Calculated properties

Formula  Space group  System  experiment  Method  Result
eta-Ti3N2  -  -  -  PET-OMat-S (machine-learned potential)  volume 11.3 Å³/atom
L12 Pd3Sn  Pm-3m  -  volume 15.71 Å³/atom (diffraction)  LDA  volume 15.3 Å³/atom
Ir2RhCu  Pmm2  on the lattice of Ir2RhPt  -  r²SCAN  resistivity at 300 K 17.2 μΩ cm
monoclinic MoI3  C2/m  -  -  r2SCAN+rVV10  magnetic moment 0.00 μB/atom